First-principles data

| formula | symmetry | case | functional | remark | result | experiment |
|---|---|---|---|---|---|---|
| Cd1 Mg2 O4 Zn1 | Pm, #6 | Ga at the Cd position (GaCd) (site 1 of 2), 1-in-4 replacement | r2SCAN | - | lattice constant a 5.745 Å; cell length b 3.328 Å; length of lattice vector c 10.60 Å; mean distance between the dopant and its 4 nearest neighbours 1.881 Å; atomic volume change ΔΩ/Ω0 -1.566 % | - |
| C3 Hf5 Sn2 | P-1, #2 | - | r2SCAN | - | lattice constant a 3.329 Å; cell length b 3.329 Å; length of lattice vector c 17.14 Å | - |
| Ni4 Pd5 | Immm, #71 | Cu at the Ni position (CuNi), 12.5% Cu-doped | PBEsol | - | lattice constant a 2.675 Å; cell length b 8.013 Å; length of lattice vector c 10.84 Å; mean distance between the dopant and its 12 nearest neighbours 2.620 Å; atomic volume change ΔΩ/Ω0 0.333 % | - |
| Cu2 Se1 Si1 Te2 | Cmc21, #36 | - | r2SCAN | - | lattice constant a 12.33 Å; cell length b 7.024 Å; length of lattice vector c 6.693 Å; crystallographic density Dx 5.609 g/cm³; mean nearest-neighbour distance 2.431 Å; separation of the closest pair of atoms 2.376 Å | - |
| Hg1 O6 Pd1 Rh2 | Cmmm, #65 | P at the O position (PO) (2-fold site), 1-in-18 replacement | r2SCAN | - | lattice constant a 7.363 Å; cell length b 10.45 Å; length of lattice vector c 3.088 Å; mean distance between the dopant and its 2 nearest neighbours 2.142 Å; atomic volume change ΔΩ/Ω0 3.094 % | - |
| ilmenite cadmium metastannate | R-3, #148 | - | r2SCAN | - | lattice constant a 5.490 Å; length of lattice vector c 15.06 Å; crystallographic density Dx 7.071 g/cm³; mean nearest-neighbour distance 2.092 Å; mean Cd–neighbor distance (6 nearest neighbors) 2.353 Å | a = 5.453, c = 14.96 Å (ilmenite, 298 K); CdSnO3 (perovskite type, Pnma): density 7.615 g/cm³ (X-ray cell volume) |
| Ba1 Hf4 S8 | R-3m, #166 | N at the S position (NS) (site 2 of 2), 1-in-16 replacement | r2SCAN | - | lattice constant a 7.186 Å; length of lattice vector c 22.39 Å; mean distance between the dopant and its 3 nearest neighbours 2.105 Å; atomic volume change ΔΩ/Ω0 -3.476 % | - |
| Mn2HfZr2S8 | C2/m | - | HSE06 | doubtful: two programs disagree under PBEsol | lattice constant a 12.12 Å | - |
| B2 Cu1 O6 Sr2 | P21/c, #14 | - | PBEsol | - | lattice constant a 5.738 Å; cell length b 8.774 Å; length of lattice vector c 5.972 Å | a = 5.707, b = 8.796, c = 6.027 Å (on the paper's own axes) |
| Au1 Co3 N1 | Pm-3m, #221 | - | PBEsol | - | lattice constant a 3.775 Å; crystallographic density Dx 11.97 g/cm³; mean nearest-neighbour distance 2.044 Å; mean Co–neighbor distance (2 nearest neighbors) 1.888 Å | - |
| Ge4 Pd1 Pt1 | R-3m, #166 | - | r2SCAN | - | lattice constant a 4.256 Å; length of lattice vector c 20.79 Å | - |
| In2 Pd2 Rh1 Sn1 Y3 | Amm2, #38 | - | r2SCAN | - | lattice constant a 3.803 Å; cell length b 13.26 Å; length of lattice vector c 7.681 Å; crystallographic density Dx 7.983 g/cm³; mean nearest-neighbour distance 2.856 Å; separation of the closest pair of atoms 2.702 Å | - |
| Cu1 Hf1 In1 O4 | Pmc21, #26 | Zr at the Hf position (ZrHf), 1-in-4 replacement | r2SCAN | - | lattice constant a 3.241 Å; cell length b 9.995 Å; length of lattice vector c 5.468 Å; mean distance between the dopant and its 6 nearest neighbours 2.148 Å; atomic volume change ΔΩ/Ω0 -0.009 % | - |
| 1T-tin(IV) sulfide | - | Zr at the Sn position (ZrSn), 1-in-9 replacement | r²SCAN+rVV10 | - | lattice constant a 3.665 Å; length of lattice vector c 5.977 Å; mean distance between the dopant and its 6 nearest neighbours 2.588 Å; atomic volume change ΔΩ/Ω0 0.410 % | - |
| Al3 Ir2 La1 | P6/mmm, #191 | - | r2SCAN | - | lattice constant a 5.528 Å; length of lattice vector c 4.095 Å | - |
| As1 La4 S2 Sn1 | P2/m, #10 | Si at the As position (SiAs), 1-in-4 replacement | r2SCAN | - | lattice constant a 7.505 Å; cell length b 4.377 Å; length of lattice vector c 7.604 Å; mean distance between the dopant and its 6 nearest neighbours 3.066 Å; atomic volume change ΔΩ/Ω0 0.303 % | - |